Simulation summary

compound & symmetry & system & method & remark & result & measured \\
\hline
Y2ScGaN4 & R3m & - & PBEsol & without LO-TO splitting & highest zone-center phonon 606 cm-1 & - \\
PbFe$_2$ZrO$_6$ & No. 146 & neutral Pb antisite on the Fe site (site 2 of 2), supercell size: 30 atoms & PBEsol+U & not the ground state & density of states within about 0.4 eV of the Fermi level 0.158 states/eV per atom; spin polarisation near the Fermi level 65.15 %; net spin moment of the cell 23.96 μB; largest spin moment on one atom 4.256 μB & - \\
CuAu-ordered AlGaN$_2$ & - & neutral N self-interstitial, supercell size: 32 atoms & PBEsol & - & net spin moment of the cell 1 μB; largest spin moment on one atom 0.297 μB & - \\
1T-TiSe$_2$ & - & Zr atom occupying a Ti lattice site, 1/9 substitution & rev-vdW-DF2 & - & substitution energy -0.45 eV & - \\
NbTi$_3$C$_4$ & No. 166 & - & PBE & - & lattice constant a 3.096 Å; lattice constant c 30.23 Å & - \\
Cs$_8$BaPbBr$_{12}$ & No. 148 & - & PBE & - & highest zone-centre vibration of the computed cell 119.4 cm⁻¹; energy of mixing from Cs4PbBr6 and Cs4BaBr6 in the R-3c structure 0.159 meV/atom; shear modulus (Hill average) 4.94 GPa; Young's modulus (Hill average) 12.66 GPa; Poisson's ratio (Hill average) 0.282; longitudinal speed of sound in a polycrystal 2.059 km/s & - \\
Cu$_2$InAlO$_4$ & No. 12 & (010) surface plane, 7.7 Å thin film & PBE & - & ionization potential 4.64 eV & - \\
WMo$_2$S$_6$ & No. 8 & two-dimensional crystal, 1-layer & PBE & - & electron affinity 4.12 eV & - \\
MnCoPd$_6$ & No. 123 & - & WC & - & density of states within about 0.4 eV of the Fermi level 1.090 states/eV per atom; spin polarisation near the Fermi level -36.74 %; largest spin moment on one atom 3.835 μB & - \\
V$_2$CSi & No. 166 & - & r2SCAN & - & density of states within about 0.4 eV of the Fermi level 0.869 states/eV per atom & - \\
rock-salt ZrN & Fm-3m & (001) surface, 11.5 Å film & LDA & doubtful: it includes the strain energy of another functional's geometry & surface energy 1.84 J/m2 & - \\
FePSe$_3$ & No. 148 & two-dimensional crystal, 2-layer stack & LDA & doubtful: the gap is so narrow that the bands may be crossed or inverted & theoretical band gap 0.04 eV & bulk FePSe3 (rhombohedral, R-3): optical gap 1.3 eV \\
RuNiGe4 & R-3m & (11-20) surface, 6.1 Å film & PBEsol & - & surface energy 1.12 J/m2 & - \\
RhCo & No. 166 & (10$\bar{1}$1) surface plane, 6.7 Å thin film & r2SCAN & doubtful: it includes the strain energy of another functional's geometry & surface energy 2.26 J/m2 & - \\
Ga$_2$AlInO$_6$ & No. 8 & - & PBE & - & lattice constant a 12.73 Å; lattice constant b 3.136 Å; lattice constant c 5.956 Å & - \\
PtSeS & - & sheet & LAK & - & ionization potential 6.29 eV & - \\
Bi$_2$Te$_3$ & No. 166 & - & MACE-MPA-0+D3(BJ) (machine-learned potential) & - & volume 33.9 Å³/atom & volume 33.87 Å³/atom (diffraction) \\
Au2CuSn & P4mm & (110) surface, 10.1 Å film & PBEsol & - & density of states within about 0.2 eV of the Fermi level 0.386 states/eV per atom & - \\
Sc$_2$V & No. 187 & (11$\bar{2}$0) surface plane, 11.7 Å thin film & PBEsol & - & work function 3.78 eV & - \\
Ti$_2$AuCu & No. 99 & - & WC & - & density of states within about 0.2 eV of the Fermi level 0.555 states/eV per atom; mean Fermi velocity 3.923 10⁵ m/s & - \\
Sb2S3 & Pnma & sheet, 2 layers & PBE+D3 & - & cleavage energy 0.49 J/m2 & - \\
Co$_3$NiB$_2$ & No. 65 & - & SevenNet-0 (machine-learned potential) & - & formation energy -0.28 eV/atom & - \\
beta-tin Si & No. 141 & - & PBEsol & - & density of states within about 0.4 eV of the Fermi level 0.392 states/eV per atom & - \\
Al$_2$SbAs & No. 115 & - & rSCAN & doubtful: it includes the strain energy of another functional's geometry & energy of mixing from AlSb and AlAs in the F-43m structure 38.02 meV/atom & - \\
Li$_2$Sr$_2$CTe & No. 31 & (100) surface plane, 6.2 Å thin film & PBEsol & - & surface energy 0.30 J/m2 & - \\
InGa$_3$TeSe$_3$ & No. 156 & neutral Ga antisite on the In site, -0.75% biaxial strain in the (0001) plane of the ordered structure, 32-atom supercell, referenced to the pure elements & r2SCAN+D4 & doubtful: it includes the strain energy of another functional's geometry & formation energy -0.11 eV & - \\
CoFe & No. 65 & (100) surface plane, 7.1 Å thin film & r2SCAN & - & magnetic moment 2.41 μB/atom & - \\
CuGaI$_4$ & No. 82 & neutral Ga vacancy defect, supercell size: 30 atoms & PBEsol+D3(BJ) & - & theoretical widest gap near the Fermi level 1.383 eV; theoretical gap between filled and empty levels 0.000 eV & - \\
RuRhAl$_2$ & No. 123 & - & PBE & - & bulk modulus 199 GPa & - \\
PtNi$_2$CuAl$_6$ & No. 156 & (11$\bar{2}$0) surface plane, 4.1 Å thin film & r2SCAN & - & surface energy 1.63 J/m2 & - \\
TiNbCuAl$_5$ & No. 123 & Zr atom occupying a Nb lattice site, 1/4 substitution & r2SCAN & - & substitution energy -0.03 eV & - \\
Ba$_3$Sr$_3$GaBiO$_2$ & No. 115 & - & r2SCAN+rVV10 & doubtful: the cell and its end members may not have kept one structure & energy of mixing from Ba6GaBiO2 and Sr6GaBiO2 in the P4/mmm structure 19.69 meV/atom & - \\